First-principles data

[DFT (PBEsol)] Au1 Ca2 Ga3 [No. 8]: formation energy = -0.65 eV per atom
[vdW-DF3-opt1] Re1 S1 Se1 [No. 216]: formation energy = -0.58 eV per atom
[MACE-MPA-0 (machine-learned potential)] Rb4ZnP2 [R-3m]: formation energy = -0.37 eV per atom
[hybrid DFT (HSE06)] HgTl2SnI4 [C2/m]: formation energy = -0.61 eV per atom
[hybrid DFT (HSE06)] β-Nb2C [No. 162]: formation energy = -0.65 eV per atom [experimental value: Nb2C (β, hexagonal): formation enthalpy -0.674 eV/atom (298 K)]
[SevenNet-l3i5 (machine-learned potential)] In1 S3 Sn1 [No. 162] (remark: doubtful: it includes the strain energy of another functional's geometry): formation energy = -0.33 eV per atom
[TM] Al3 Pd1 Rh2 [No. 164]: formation energy = -0.95 eV per atom
[DFT (PBEsol)] B1 Ca2 Pt1 [No. 160]: formation energy = -0.42 eV per atom
[BLYP] Ca3GeO5 [P-43m]: formation energy = -2.66 eV per atom
[PET-OMAD-S (machine-learned potential)] InN [R3m]: formation energy = -0.01 eV per atom [experimental value: InN (P63mc): formation enthalpy -4.8 kcal/mol (298 K)]
[WC] Au5Sn2 [P4/mmm] (remark: doubtful: it includes the strain energy of another functional's geometry): formation energy = 0.02 eV per atom
[PET-OMat-S (machine-learned potential)] Ag2 S4 Si1 Zn1 [No. 31]: formation energy = -0.50 eV per atom
[DFT (PBEsol)] ordered Al0.25In0.75N [No. 215]: formation energy = -0.32 eV per atom
[DFT (r2SCAN)] ordered ZnAl0.25Ga0.75PO [No. 1]: formation energy = -1.04 eV per atom
[MS1] La2 Ru4 Si3 Zn1 [No. 115] (remark: doubtful: it includes the strain energy of another functional's geometry): formation energy = -0.55 eV per atom
[DFT (r2SCAN)] ordered Ba0.5Sr0.5ICl [No. 160]: formation energy = -2.44 eV per atom
[HSE06+D3(BJ)] F8 Mg1 Sb2 [No. 12]: formation energy = -2.70 eV per atom
[DFT (r2SCAN)] Al2 Mn1 V1 [No. 216]: formation energy = -0.20 eV per atom
[PET-OMAD-S (machine-learned potential)] ordered K0.5Na0.5CN [No. 15]: formation energy = -0.19 eV per atom
[r2SCAN+SOC] Hg1 W8 [No. 139]: formation energy = 0.30 eV per atom
[SG4] ordered Hg0.4Zn0.6S0.6Te0.4 [No. 160]: formation energy = -0.32 eV per atom
[hybrid DFT (HSE06)] wurtzite MgTe [P63mc] (remark: doubtful: it includes the strain energy of another functional's geometry): formation energy = -1.04 eV per atom [experimental value: formation enthalpy -208 kJ/mol (powder, tabulated experimental enthalpy)]
[DFT (PBEsol)] F6 La1 Pb1 Rb1 [No. 143]: formation energy = -3.25 eV per atom
[SevenNet-l3i5 (machine-learned potential)] Pt1 Sb2 [No. 225]: formation energy = -0.25 eV per atom [experimental value: Pt1 Sb2 (Pa-3): formation enthalpy -161 kJ/mol (at 298 K, by direct synthesis calorimetry)]